formula, space group, method, ΔE_f [eV/atom], experiment
Mo₃S₄, No. 148, DFT (r2SCAN), -0.79, -
Li3Nb7O19, P63, hybrid DFT (HSE06), -2.64, -
3R-TaS₂, -, vdW-DF-cx, -1.13, TaS2 (phase not stated): formation enthalpy = -84.6 kcal/mol (298 K)
ScMgSb, No. 129, r2SCAN+rVV10, -0.65, -
V2IrC, R-3m, DFT (r2SCAN), -0.60, -
K₂Te, No. 136, DFT (r2SCAN), -1.11, -
KPb2MgZnV3O12, Ibca, r2SCAN+U, -2.26, -
cubic GeTe, No. 225, r2SCANh, 0.02, "GeTe (R3m): formation enthalpy = -49.5 kJ/mol (powder, 298 K)"
MgZn₃Sb₄, No. 4, DFT (r2SCAN), -0.14, -
CsTlZrTe₂Se, No. 14, DFT (r2SCAN), -1.11, -
Ba₆SrBi₃F₈, No. 123, DFT-PBEsol, -2.90, -
PbHf3O8, Pmmm, hybrid DFT (HSE06), -2.88, -
HgCd₃Se₄, No. 186, r2SCAN+rVV10, -0.60, -
La₃SnO, No. 221, r2SCAN+rVV10, -1.72, -
CuPt-ordered In2AsP, R3m, hybrid DFT (HSE06), -0.34, -
PtBeSi, No. 62, DFT (r2SCAN), -0.44, -